SCAN predicts that alpha-Li₂IrO₃ in C2/m has a spin moment of Ir of 0.49 μB. Experimentally, it has an ordered moment of 0.4 μB (for Ir, 5.9 K, neutron powder diffraction).
BEEF-vdW gives A15 Mo₃Al in Pm3̄n a volume of 15.4 Å³ per atom.
PBE+U gives FeV₂O₄ in Fd3̄m a bulk modulus of 162 GPa.
PBE0, Reuss's bound, as under hydrostatic pressure gives rhombohedral Bi₂Te₃ a bulk modulus of 12 GPa. As measured, Bi2Te3 (R-3m) has a bulk modulus of 32.5 GPa (alpha, rhombohedral tetradymite).
r²SCAN0 gives YRh₂ in Fd3̄m a lattice constant a of 7.445 Å. In the lab, it shows a = 7.488 Å (C15 Cu2Mg type).
G0W0 from r²SCAN predicts that tetragonal CsAuI3 perovskite in I4/mmm (on the r2SCAN+rVV10 structure) has a calculated band gap of 0.89 eV. Measurements on it find a band gap of 1.31 eV (mixed-valence double perovskite, direct).
r²SCAN-L predicts that Cr₇C₃ in Pnma has a volume of 9.3 Å³ per atom. Measurements on Cr7C3 (Pnma) find a volume of 9.63 Å³/atom (diffraction).
RPBE gives kagome-staircase Ni₃V₂O₈ a formation energy of -1.49 eV per atom.
r²SCANh predicts that Mg2Si in Fm-3m (on the r2SCAN structure) has a calculated least direct gap of 2.88 eV. When it is measured, the smallest direct gap is 2.17 eV (roughly, at 77 K, by reflectivity).
vdW-DF2 gives hexagonal ReB₂ an elastic constant C33 of 908 GPa, an elastic constant C44 of 220 GPa and an elastic constant C66 of 231 GPa. Measurements on it find a C33 of 1023 GPa (hexagonal ReB2 type, 295 K, resonant ultrasound spectroscopy), a C44 of 269 GPa (hexagonal ReB2 type, 295 K, resonant ultrasound spectroscopy) and a C66 of 241 GPa (hexagonal ReB2 type, 295 K, resonant ultrasound spectroscopy).
rVV10 gives AgTe in Pnma (remark: it relaxed far from the starting structure) a formation energy of 0.00 eV per atom.
AM05 gives K₂Sn₂S₅ in C2/c a volume of 27.1 Å³ per atom.
DFT-PBEsol gives K₃Cr₂P₃S₁₂ in P2₁/c (remark: in its own antiferromagnetic order) a net magnetic moment of 0.00 μB per atom.
r²SCAN+rVV10, corrected for spin-orbit coupling gives Heusler Pd₂HfAl in Fm3̄m a formation energy of -0.83 eV per atom.
DFT-PBEsol predicts that hardystonite (Ca₂ZnSi₂O₇) (remark: of the electrons alone, at long wavelengths) has a refractive index of 1.76 and a birefringence of 0.0105. In the lab, Ca2ZnSi2O7 (P-421m) shows a refractive index of 1.657 (hardystonite, at 589 nm, along c).
PBEsol, Reuss's bound, as under hydrostatic pressure gives Ba2YCu4O8 in Cmmm a bulk modulus of 115 GPa. Experiment gives it a bulk modulus of 118 GPa (powder, neutron diffraction).
revTPSS gives chalcopyrite CuAlSe2 in I-42d a lattice constant a of 5.587 Å and a lattice constant c of 11.047 Å. In the lab, it shows a = 5.602, c = 10.944 Å.
DFT-PBE gives La2Ti2O7 in P21 a formation energy of -3.34 eV per atom.
revPBE+D3 gives BGO (Bi₄Ge₃O₁₂) an electronic permittivity of 4.65. When Bi4Ge3O12 (I-43d) is measured, the electronic permittivity is 4.33 (at room temperature, by infrared reflectivity, on a single crystal).
DFT (LDA) gives cubic CsCaCl₃ a calculated least direct gap of 5.45 eV.
optB88-vdW gives CrF3 in R-3c a spin moment of Cr of 2.33 μB. When it is measured, the ordered moment is 3 μB (rhombohedral VF3 type, for Cr, neutron diffraction).
vdW-DF2 gives Rb₂CuCl₄ in Cmce a spin moment of Cu of 0.51 μB.
DFT-r2SCAN predicts that tetragonal γ-LiAlO₂ has a cohesive energy of 5.67 eV per atom.
DFT-r2SCAN gives magnesite (MgCO₃) (on the r2SCAN+rVV10 structure) (remark: of the electrons alone, at long wavelengths) a refractive index of 1.63 and a birefringence of 0.177. Experiment gives it a refractive index of 1.634 (calcite type, geometric mean of ordinary (twice) and extraordinary indices) and a size of the birefringence of 0.202 (magnesite, single crystal, at 589 nm).
revPBE predicts that monoclinic TaNi₃ has a net magnetic moment of 0.00 μB per atom.
r²SCAN0 predicts that Cs3Nb2AsSe11 in Cc (on the r2SCAN+rVV10 structure) has a calculated band gap of 2.75 eV.
r²SCANh gives Mg₂Pb in Fm3̄m (on the r2SCAN structure) a calculated band gap of 0.58 eV.
DFT-r2SCAN predicts that NiSO4·H2O in C2/c has a volume of 9.5 Å³ per atom. In the lab, NiSO4·H2O (C2/c) shows a volume of 9.53 Å³/atom (diffraction).
revTPSS predicts that α-WB in I41/amd has a formation energy of -0.45 eV per atom. When WB (I41/amd) is measured, the formation enthalpy is -17 kcal/mol (298 K).
PET-MAD (a learned potential that was trained on r²SCAN), at its own relaxed structure and not DFT's gives Heusler Pd₂ZrIn a volume of 17.8 Å³ per atom.
optB86b-vdW gives chalcopyrite CdSnAs₂ in I4̄2d a bulk modulus of 51 GPa.
DFT-HSE06 predicts that CoGa₂O₄ in Imma (on the r2SCAN+rVV10 structure) (remark: on the structure from r²SCAN+rVV10) has an electronic permittivity of 3.89.